formula, space group, system, experimental value, theory, result
monoclinic NbWS₃Se, "Cm, #8", -, -, PBE+D3(BJ), lattice parameter a 24.94 Å; b 3.264 Å; cell length c 5.660 Å; theoretical density 6.677 g/cm3; average nearest-neighbor distance 2.439 Å; β (conventional cell) 102.7 °
simple cubic Ge, Pm-3m, "Bi substituting for Ge, 1 in 32", -, r²SCAN, lattice parameter a 2.700 Å; average nearest-neighbor distance at the 6-coordinate dopant site 2.860 Å; relative change in mean atomic volume 2.471 %
orthorhombic BaSc₂HfO₆, "Pmc2₁, #26", -, -, GGA-PBEsol, lattice parameter a 8.205 Å; b 5.391 Å; cell length c 5.644 Å; theoretical density 6.675 g/cm3; average nearest-neighbor distance 2.126 Å; average nearest-neighbor distance around Hf (CN = 8) 2.246 Å
trigonal GaAlBi₂, "P3m1, #156", "point defect Si(Ga), under +2% of biaxial strain in the (0001) plane, 25% Si", -, GGA-PBEsol, lattice parameter a 4.560 Å; cell length c 7.233 Å; average nearest-neighbor distance at the 4-coordinate dopant site 2.758 Å; relative change in mean atomic volume -0.777 %
SnO, -, sheet, -, GGA-PBE, lattice parameter a 3.849 Å; geometric thickness (center to center of the outermost atoms) 2.359 Å
monoclinic indium digermanate, -, -, "a = 6.647, b = 8.773, c = 4.918 Å (300 K, X-ray diffraction, on the paper's own axes)", GGA-PBE, lattice parameter a 6.740 Å; b 8.988 Å; cell length c 5.026 Å; theoretical density 5.438 g/cm3; average nearest-neighbor distance 1.848 Å; β (conventional cell) 102.4 °
manganese metatitanate-II, -, "point defect Cr(Mn), 1 in 8", -, GGA-PBEsol, lattice parameter a 5.077 Å; cell length c 13.83 Å; average nearest-neighbor distance at the 6-coordinate dopant site 1.994 Å; relative change in mean atomic volume -0.765 %
Hg2Zn4Se5Te, P3m1, "Tl substituting for Hg (next to 4 Se), 25% Tl", -, r²SCAN, lattice parameter a 4.133 Å; cell length c 21.28 Å; average nearest-neighbor distance at the 4-coordinate dopant site 2.910 Å; relative change in mean atomic volume 1.624 %
RuCu2Al6, P-3m1, "Pd substituting for Ru, 1 in 4", -, GGA-PBE, lattice parameter a 4.085 Å; cell length c 10.29 Å; average nearest-neighbor distance at the 8-coordinate dopant site 2.588 Å; relative change in mean atomic volume 0.170 %
rhombohedral B₆P (boron subphosphide), "R3̄m, #166", -, "a = 5.984, c = 11.85 Å (rhombohedral)", r²SCAN, lattice parameter a 5.978 Å; cell length c 11.83 Å
rhombohedral RhCu₂Al₂, "R3m, #160", "point defect Si(Al) (next to 6 Al, 3 Cu and 3 Rh), 25% Si", -, r²SCAN, lattice parameter a 2.760 Å; cell length c 30.15 Å; average nearest-neighbor distance at the 12-coordinate dopant site 2.604 Å; relative change in mean atomic volume -0.717 %
GeSb2Se4, R-3m, -, -, GGA-PBEsol, lattice parameter a 3.868 Å; cell length c 38.02 Å; theoretical density 6.393 g/cm3; average nearest-neighbor distance 2.754 Å; shortest interatomic distance 2.686 Å
trigonal Cd₂HgSeTe₂, "P3m1, #156", -, -, GGA-PBEsol, lattice parameter a 4.508 Å; cell length c 11.01 Å
trigonal In₃Al₅N₈, "P3m1, #156", -, -, GGA-PBEsol, lattice parameter a 3.260 Å; cell length c 21.33 Å
trigonal Ga₆Al₁₂P₃Si₂As₁₃, "P31m, #157", middle pair, -, LDA, lattice parameter a 6.815 Å; cell length c 19.65 Å; shortest Si–Si distance 6.433 Å
cubic TaNbCo₄, "F4̄3m, #216", "point defect W(Nb), 1 in 4", -, GGA-PBEsol, lattice parameter a 6.626 Å; average nearest-neighbor distance at the 16-coordinate dopant site 2.758 Å; relative change in mean atomic volume -0.567 %
MgAgAs-type hafnium nickel stannide, -, "point defect Al(Sn), 1 in 8", -, r²SCAN, lattice parameter a 6.054 Å; average nearest-neighbor distance at the 4-coordinate dopant site 2.579 Å; relative change in mean atomic volume -0.779 %
monoclinic SnSSe, "C2, #5", "point defect Ti(Sn) (next to 2 S and 4 Se), 1 in 8", -, r²SCAN, lattice parameter a 12.97 Å; b 7.530 Å; cell length c 7.486 Å; average nearest-neighbor distance at the 6-coordinate dopant site 2.572 Å; relative change in mean atomic volume -1.669 %
tetragonal thallium monosulfide, "I4/mcm, #140", -, "a = 7.79, c = 6.8 Å (TlSe type (B37), tetragonal, X-ray diffraction), density = 7.61 g/cm³ (tetragonal)", r²SCAN, lattice parameter a 7.876 Å; cell length c 6.900 Å; theoretical density 7.338 g/cm3; average nearest-neighbor distance 2.778 Å; average nearest-neighbor distance around Tl (CN = 4) 2.982 Å
orthorhombic Ti₄Ga₃Al, "Pmmm, #47", "point defect Pb(Ga) (site 1 of 3), 1 in 12", -, GGA-PBEsol, lattice parameter a 2.795 Å; b 5.580 Å; cell length c 7.978 Å; average nearest-neighbor distance at the 12-coordinate dopant site 2.875 Å; relative change in mean atomic volume 1.996 %
GaAlBAs3, P3m1, -, -, GGA-PBE, lattice parameter a 3.829 Å; cell length c 19.25 Å
monoclinic TaNb₂P₃, "C2, #5", "point defect Mo(Nb) (site 1 of 3), 25% Mo", -, r²SCAN, lattice parameter a 4.695 Å; b 11.32 Å; cell length c 7.424 Å; average nearest-neighbor distance at the 6-coordinate dopant site 2.508 Å; relative change in mean atomic volume -1.729 %
trigonal TiMoC, "P3m1, #156", -, -, GGA-PBE, lattice parameter a 3.014 Å; cell length c 4.820 Å; theoretical density 6.824 g/cm3; average nearest-neighbor distance 2.119 Å; shortest interatomic distance 2.116 Å
SrNi2As2, I4/mmm, -, "a = 4.148, c = 10.231 Å (ThCr2Si2-type collapsed tetragonal, single crystal, 300 K, single-crystal XRD)", GGA-PBE, lattice parameter a 4.152 Å; cell length c 10.69 Å; theoretical density 6.397 g/cm3; average nearest-neighbor distance 2.561 Å; shortest interatomic distance 2.375 Å
hexagonal SnSiC₂, "P6̄m2, #187", -, -, rVV10, lattice parameter a 3.404 Å; cell length c 7.167 Å; theoretical density 3.945 g/cm3; average nearest-neighbor distance 1.965 Å; average nearest-neighbor distance around Sn (CN = 3) 1.965 Å
hexagonal Cr₂SbTe, "P6̄m2, #187", -, -, GGA-PBEsol, lattice parameter a 3.996 Å; cell length c 5.816 Å; theoretical density 7.295 g/cm3; average nearest-neighbor distance 2.721 Å; shortest interatomic distance 2.716 Å
rhombohedral Pt₃NiAl₄, "R3, #146", -, -, GGA-PBEsol, lattice parameter a 6.805 Å; cell length c 8.315 Å
orthorhombic CsSrBr₃ (cesium strontium bromide), "Pnma, #62", -, -, GGA-PBEsol, lattice parameter a 8.398 Å; b 11.63 Å; cell length c 8.068 Å; theoretical density 3.878 g/cm3; average nearest-neighbor distance 3.114 Å; shortest interatomic distance 2.988 Å
Al2SeS, R3m, -, -, PBE+D3(BJ), lattice parameter a 3.637 Å; cell length c 47.98 Å
monoclinic Ge₄SSe₂Te, "Pm, #6", -, -, rev-vdW-DF2, lattice parameter a 4.458 Å; b 3.915 Å; cell length c 11.08 Å
Hf3TiC2N2, R3m, -, -, GGA-PBEsol, lattice parameter a 3.177 Å; cell length c 30.97 Å
tetragonal BaCaF₂Cl₂, "P4mm, #99", "point defect S(Cl) (13-fold site), 25% S", -, LDA, lattice parameter a 4.066 Å; cell length c 6.872 Å; average nearest-neighbor distance at the 13-coordinate dopant site 3.310 Å; relative change in mean atomic volume 0.993 %